Calculated properties

formula, symmetry, case, method, remark, result, measured
PbMg15Ge8Si8N32, P1, -, r2SCANh, -, cell volume per atom 11 Å3/atom, -
Sr6YGaB6O18, "R-3, no. 148", "neutral O-site vacancy (V_O), O-rich", r²SCAN, -, E_form 6.0 eV, -
Al32Ge16Te15S, "P-4, no. 81", -, HSEsol, -, cell volume per atom 26 Å3/atom, -
TaCu3Se2S2, "Cmm2, no. 35", -, HSE06, -, net magnetization 0.0 Bohr magnetons per atom, -
Zr3MgSr2O9, "P4/mmm, no. 123", -, r2SCAN+rVV10, -, net magnetization 0.0 Bohr magnetons per atom, -
In2AsSe (1 1 0), "P4/mmm, no. 123", -, r²SCAN, -, workfunction 4.2 eV, -
LuNi4As, Cmmm, -, r²SCAN, -, cell volume per atom 13 Å3/atom, -
BeLiN, "P21/c, no. 14", -, r2SCAN+rVV10, -, ρ 1.99 g/cm^3; decomposition energy ΔEd (compound minus competing phases) 6 meV/atom; cohesive energy per atom 4.46 eV/atom, -
MgRh6Si4, P-6m2, -, r²SCAN, -, net magnetization 0.0 Bohr magnetons per atom, -
K2TeI2Cl4, "I4/m, no. 87", -, r2SCAN+rVV10, -, incompressibility 14 GPa, -
PdNb2Te6 (2 0 -1), "C2/m, no. 12", -, r2SCAN+rVV10, -, E_surf 0.2 J m⁻², -
Ta3Sn5O12F, "P63/m, no. 176", -, HSE06, -, calculated minimum direct band gap 3.73 eV, -
BiSn2In, "I-42d, no. 122", -, r2SCAN+rVV10, -, ΔHf 0.1 eV/atom, -
Sn4GeTe4Se, "R3m, no. 160", -, "the study of doping limits (r2SCAN+rVV10, against HSE06's band edges)", -, CBM energy minus n-type Fermi-level pinning energy 0.59 eV; p-type Fermi-level pinning energy above the valence-band maximum -0.83 eV, -
Mn2NiS4, "Fd-3m, no. 227", -, r²SCAN, -, cell volume per atom 17 Å3/atom, -
ZnNb5Sb2, "I4/mcm, no. 140", -, r²SCAN, -, average vacancy-set energy 1.42 eV, -
Ho5S7, C2/m, -, r²SCAN, -, rigidity modulus 44 GPa; E 112 GPa, -
RbOCN, "Ima2, no. 46", -, r²SCAN, -, rigidity modulus 11 GPa; E 29 GPa, -
Bi4NiLa2, "P-4m2, no. 115", -, r²SCAN, -, ρ 9.35 g/cm^3; decomposition energy ΔEd (compound minus competing phases) 13 meV/atom; cohesive energy per atom 3.83 eV/atom; density of states at the Fermi level 0.60 per eV per atom, -
Pd4Mo, "R-3m, no. 166", -, r2SCAN+rVV10, -, ρ 11.72 g/cm^3; decomposition energy ΔEd (compound minus competing phases) 72 meV/atom; cohesive energy per atom 4.78 eV/atom; density of states at the Fermi level 1.17 per eV per atom, -
Fe7Mn6 (10-11), "R-3m, no. 166", -, r²SCAN, -, workfunction 4.0 eV, -
LiB, "P63/mmc, no. 194", -, r²SCAN, -, ΔHf -0.2 eV/atom, -
W2B, I4/mcm, (112) surface, RPBE, -, E_surf 3.1 J m⁻², -
In5AgTe8, "C2, no. 5", -, r2SCAN+rVV10, -, ΔHf -0.4 eV/atom, "In5AgTe8 (P-42m): formation enthalpy = -507.1 kJ/mol (powder, 298 K, solid-state EMF at 420-489 K)"
Ga2MgSiN4, "I-42m, no. 121", -, r²SCAN, -, conduction-band effective mass 0.29 mₑ, -
LiCl, P63mc, -, HSE06+D3, -, cell volume per atom 19 Å3/atom, LiCl (Fm-3m): volume = 17.00 Å³/atom (diffraction)
OsMg2Y3 (1 1 0), "Cmmm, no. 65", -, r²SCAN, -, E_surf 1.1 J m⁻², -
Tl2GeO3 (1 0 0), "Cmc21, no. 36", -, r²SCAN, -, ionisation energy 5.5 eV, -
Al5La, "Cmcm, no. 63", -, r²SCAN, -, "rms group velocity of electrons at the Fermi energy 5.70 10⁵ m/s; ωp,a 4.47 eV; ħω_p,b 3.11 eV; plasma frequency along the c axis 4.97 eV", -
skippenite (Bi2TeSe2), "R-3m, no. 166", Br on the Te site (Br_Te), a hydrogen-like model (on r2SCAN+rVV10's band mass), a hydrogen-like estimate, "depth of the defect donor level from the conduction band edge (HSE06 hybrid functional) 0.00 eV; HSE06 ionization energy of the deepest defect level, measured from the nearer band edge 0.00 eV", -
manganochromite (Cr2MnO4), -, -, r2SCAN+U, -, ρ 4.91 g/cm^3; decomposition energy ΔEd (compound minus competing phases) -46 meV/atom, "density = 4.97 g/cm³ (cubic, 293 K)"
Sc2NbCrC3, Cmcm, -, r²SCAN, -, cell volume per atom 13 Å3/atom, -